Compound  Symmetry  Case  Functional  Result  expt.
Ruddlesden-Popper Sr2TiO4  I4/mmm  -  HSE06 hybrid DFT  calculated widest gap near the Fermi level 3.566 eV; calculated gap between filled and empty levels 3.566 eV  band gap 3.33 eV (Ruddlesden-Popper n=1 layered perovskite, tetragonal, powder, UV-Vis diffuse reflectance)
SbTeCl  -  neutral Sb vacancy in a sheet, 36-atom cell  HSE06+D3(BJ)  calculated widest gap near the Fermi level 1.221 eV; calculated gap between filled and empty levels 0.598 eV; net spin moment of the cell 1 μB; largest spin moment on one atom 0.204 μB  -